Computed values

Within PBE, AgBiPCl (Pm) (at 1.5 GPa) is found to have a V/N of 22.9 Å³/atom.

Si4GeC2Sn (Pm) (+1.5% biaxial strain in the (100) plane) was studied in optB88-vdW, where its V/N equals 17.5 Å³/atom.

Within PBE, SiO2 (P6222) (-2% uniaxial strain along [11-20]) is found to have a V/N of 13.9 Å³/atom. When unstrained SiO2 (P6222) is measured, the volume is 13.23 Å³/atom (diffraction).

Within PBE, Pb₃Sn₂S₂Se₃ (R3̄m, No. 166) ((101̄0)-plane biaxial strain: +3%) is found to have a V/N of 28.9 Å³/atom.

Within PBE+D3(BJ), ReSSe (P6₃mc, No. 186) (under 2 GPa pressure) is found to have a V/N of 17.3 Å³/atom.

CoCu (Pmm2) was studied in MEAM (force field), where its V/N equals 11.6 Å³/atom.

the sodium silver chloride Na₃Ag₂Cl₅ (C2/m, No. 12) (+0.75% [001] uniaxial strain) was studied in PBE, where its V/N equals 22.6 Å³/atom.

Within PBEsol, rock-salt CdTe (Fm-3m) is found to have a V/N of 27.0 Å³/atom. Measurements on CdTe (F-43m) find a volume of 34.01 Å³/atom (diffraction).

Within r²SCAN, the lanthanum yttrium lutetium oxide LaYLu₂O₆ (P4/mmm, No. 123) is found to have a V/N of 14.7 Å³/atom.

InTe (Fm-3m) was studied in PET-OMat-S (machine-learned potential), where its V/N equals 31.1 Å³/atom. When InTe (Fm-3m) is measured, the volume is 29.22 Å³/atom (diffraction).

bcc ruthenium metal was studied in MACE-MPA-0 (machine-learned potential), where its V/N equals 14.5 Å³/atom. When Ru (P63/mmc) is measured, the volume is 13.55 Å³/atom (diffraction).

the strontium palladium arsenide SrPd₂As₂ (I4/mmm, No. 139) was studied in r²SCAN, where its V/N equals 19.9 Å³/atom.

NaLiTaNbO₆ (R3, No. 146) was studied in PBEsol, where its V/N equals 11.3 Å³/atom.

the manganese iron titanium oxide MnFeTi₄O₈ (F4̄3m, No. 216) ((001)-plane biaxial strain: +1%) was studied in SevenNet-0 (machine-learned potential), where its V/N equals 11.4 Å³/atom.

Within PBE+D3(BJ), Cs2Pb2Cl3I3 (P-4m2) (at 1.5 GPa) is found to have a V/N of 41.4 Å³/atom.

CsCl-type MgLu was studied in WC, where its V/N equals 24.8 Å³/atom. In the lab, it shows a volume of 25.33 Å³/atom (diffraction).

Within PBE, ZrRu2N3 (I4/mmm) is found to have a V/N of 10.7 Å³/atom.

the scandium gallium nitride Sc₂GaN₃ (P3̄m1, No. 164) was studied in LDA, where its V/N equals 10.3 Å³/atom.

the vanadium telluride V₃Te₄ (C2/m, No. 12) was studied in LDA, where its V/N equals 21.1 Å³/atom. Experiment gives V3Te4 (C2/m) a volume of 22.29 Å³/atom (diffraction).

Within MACE-MPA-0 (machine-learned potential), the bismuth gold copper sulfide Bi₂AuCuS₄ (Pm, No. 6) ((001)-plane biaxial strain: +0.75%) is found to have a V/N of 23.6 Å³/atom.

Within r²SCAN, CsK (Pm-3m) is found to have a V/N of 98.3 Å³/atom.

CsCl-type ScRu (+3% [110] uniaxial strain) was studied in PBEsol, where its V/N equals 16.1 Å³/atom. Experiment gives unstrained ScRu (Pm-3m) a volume of 16.43 Å³/atom (diffraction).

Within vdW-DF-C09, InBNSb (R3m) is found to have a V/N of 17.5 Å³/atom.

Within LDA, the copper indium gallium oxide Cu₂InGaO₄ (P3̄m1, No. 164) is found to have a V/N of 11.9 Å³/atom.